Simulation summary

## SnGeSb2Te5 [R3m], under biaxial strain of -3.6% in the (0001) plane
r2SCAN+rVV10 results
atomic volume: 30.7 A^3/atom

## Ag5Cu2Al5 [P3m1]
rev-vdW-DF2 results
atomic volume: 15.8 A^3/atom

## yttrium orthoaluminate [P3m1]
PBE+D3(BJ) results
atomic volume: 12.0 A^3/atom
measured: YAlO3 (P63/mmc): volume = 12.34 Å³/atom (diffraction)

## AlGa2P2As [I-4m2]
DFT-PBE results
atomic volume: 21.9 A^3/atom

## CsRbFe4As4 [C2/m], spins ferromagnetic
DFT-PBEsol results
atomic volume: 20.4 A^3/atom

## ordered WS1.25Se0.75 [Cm], under biaxial strain of +3% in the (100) plane
PBE+D3(BJ) results
atomic volume: 19.2 A^3/atom

## ordered Hf0.25Zr0.75O2 [I-42m], under biaxial strain of -1.2% in the (001) plane
SevenNet-0 (machine-learned potential) results
atomic volume: 11.4 A^3/atom

## Fe2OS [C2/m]
DFT-PBE results
atomic volume: 12.3 A^3/atom